First-principles data

- (100)-oriented SnNi2Sb surface (Pmmn), 11.9 Å thick film: MS1 (remark: doubtful: it includes the strain energy of another functional's geometry) specific surface energy 1.33 J/m²
- Ag2Cu2TeO6 (C2/m), (010) surface, 4.4 Å film: HSE06 (remark: not the ground state) theoretical band-gap energy 1.70 eV
- CaBaN4 (C2): HSE06 density of states within about 0.4 eV of the Fermi energy 0.368 states/eV per atom
- NiAu2Zn (P4/mmm), neutral Au-on-Ni antisite, 32-atom cell, from the pure elements: r²SCAN ΔE_f -0.04 eV
- ZrBaAs2O8 (P-3): r2SCAN+D3(BJ) theoretical largest gap near E_F 4.829 eV, theoretical energy of the lowest unoccupied state relative to the highest occupied state 4.829 eV
- CoNi2Sn4 (C2/m), (001) surface, 15.0 Å film: HSE06 (remark: doubtful: it includes the strain energy of another functional's geometry) specific surface energy 0.88 J/m²
- Y5GeTe4 (I4/m): r²SCAN E_form -1.54 eV/atom
- PtTaS2Se2 (Cm), two-dimensional crystal, 2 ML: HSE12s (remark: doubtful) WF 4.76 eV
- CrCuS2 (R3m): GGA-PBEsol mean atomic volume 15.8 Å³ per atom [observed: volume 16.35 Å³/atom (diffraction)]
- Al8Fe4Lu (I4/mmm), neutral C interstitial, 26 atoms per supercell: GGA-PBEsol max. displacement of host atoms 0.428 Å
- (010)-oriented Te surface (P212121), 8.5 Å thick film: WC (remark: doubtful: it includes the strain energy of another functional's geometry) specific surface energy 0.17 J/m²
- Zn12SiGe5O24 (P1): HSE06 (remark: doubtful: it includes the strain energy of another functional's geometry) E_form -1.75 eV/atom
- Pb2AuI7 (P-1): HISS theoretical min. direct gap 1.901 eV
- AlIn2ScO6 (C2/m), Lu substituting for Sc, substitution level 1/4: r²SCAN theoretical largest gap near E_F 2.071 eV, theoretical energy of the lowest unoccupied state relative to the highest occupied state 2.071 eV
- (101)-oriented ZnCo2V2 surface (P4/mbm), 9.9 Å thick film: GGA-PBEsol specific surface energy 2.76 J/m²
- GaRh2Hf (I4/mmm), neutral Rh monovacancy, relative to the pure elements, supercell of 32 atoms: GGA-PBEsol ΔE_f 2.32 eV
- InAl2Cu3Ag6 (C2/m): GGA-PBEsol bulk modulus K 123 GPa
- HgCdSeTe (Cm), Ag substituting for Cd (site 3 of 3), 16.7% Ag-doped: r²SCAN lattice parameter along the a axis 19.70 Å, length of lattice vector b 4.471 Å, cell length c 8.915 Å, mean dopant-site bond length (CN = 4) 2.734 Å, relative change in mean atomic volume -1.154 %
- Cu2Co5 (P3m1), Pt substituting for Co (site 10 of 10), 10% Pt-doped: GGA-PBEsol lattice parameter along the a axis 2.514 Å, cell length c 28.45 Å, mean dopant-site bond length (CN = 12) 2.608 Å, relative change in mean atomic volume 4.468 %
- 3C-SiC (F-43m), Li substituting for Si, substitution level 1/27: PET-OMat-S+D3(BJ) (machine-learned potential) substitution energy 5.49 eV
- Nb2Ca2O7 (C2/m): r²SCAN (remark: doubtful) average electron effective mass 2.55 m₀
- VNb4Ge3 (I4/mcm): GGA-PBEsol (remark: without LO-TO splitting) highest phonon wavenumber at q = 0 (without LO–TO splitting) 331 cm-1
- Zr3Ir2PdAl3, (10-10) film, about 12 Å thick (on the ordered crystal's own axes), with Ti for the outermost Zr: r²SCAN density of states within about 0.2 eV of the Fermi energy 0.588 states/eV per atom
- Bi2Sr2O2Te3 (C2/m): GGA-PBEsol average electron effective mass 0.34 m₀
- InSbSe (Pm), two-dimensional crystal, 4 ML: r2SCAN+rVV10 (remark: doubtful) conduction band minimum below the vacuum level 3.62 eV
- Ca2SCl2 (R-3m): rev-vdW-DF2 theoretical min. direct gap 4.140 eV
- Ir7V (Fm-3m): r²SCAN lattice parameter along the a axis 7.654 Å
- ScY2MgC (P4/mmm), neutral C monovacancy, 30 atoms per supercell: r²SCAN average nearest-neighbor outward relaxation at the defect site 0.080 Å, max. displacement of host atoms 0.081 Å
- Al3In5As8 (Cm), Ge substituting for Al (site 2 of 3), substitution level 1/6: HSE06 theoretical largest gap near E_F 0.271 eV, theoretical energy of the lowest unoccupied state relative to the highest occupied state 0.000 eV
- NbTe2 (P-6m2), two-dimensional crystal, 2 ML: LDA density of states within about 0.2 eV of the Fermi energy 1.021 states/eV per atom
- SiN2 (Pa-3), Cl substituting for Si, 1 in 16: r²SCAN net spin magnetization integrated over the cell 1 Bohr magnetons, largest local spin magnetic moment μ_spin 0.268 Bohr magnetons
- Ta2LaN4 (Cmcm), Hf substituting for La, substitution level 1/6: HSE06 density of states within about 0.4 eV of the Fermi energy 0.140 states/eV per atom